Computed values

lithium strontium nitride Li4SrN2 (space group I41/amd) | DFT-HSE06 | theoretical band gap: 1.83 eV
strontium gallium niobium oxide Sr2GaNbO6 (space group I4/m) | DFT-r2SCAN | volume: 12.3 Å³/atom
yttrium cobalt boride YCo4B (space group P6/mmm) | DFT-PBE | net moment: 0.61 μB/atom; vs lab value: net moment = 0.47 μB/atom (with saturation not fully attained at 9 T, at a low temperature, by magnetisation measurements, on a polycrystal)
potassium copper sulfide K3Cu2S3 (space group P-62m) | DFT-r2SCAN | energy of formation: -0.93 eV/atom